[r2SCAN] Li2PrNdTe4 (space group P2/m), (31-1) surface (remark: 4f levels left out): E_vac − E_VBM = 4.98 eV
[r2SCAN] Ag3Pb2Ge3P6 (space group I-43m), (110) surface: E_vac − E_VBM = 4.63 eV
[r²SCAN+rVV10] (100) orthorhombic GeSe surface: E_vac − E_VBM = 4.99 eV [measured: ionisation energy = 5.12 eV (orthorhombic layered, (100) face, UPS)]
[r2SCAN] (01-15) Gd2VO2Se2 surface (space group #166): E_vac − E_VBM = 3.94 eV
[r²SCAN+rVV10] (010) Al2TeSe2 surface (space group #9): E_vac − E_VBM = 5.80 eV
[r²SCAN+rVV10] (100) Ag3TaTe4 surface (space group #215): E_vac − E_VBM = 4.45 eV
[r²SCAN+rVV10] (10-14) RbBiS2 surface (space group #166): E_vac − E_VBM = 4.55 eV
[r²SCAN+U+rVV10] (110) CuSe2O7 surface (space group #15): E_vac − E_VBM = 8.91 eV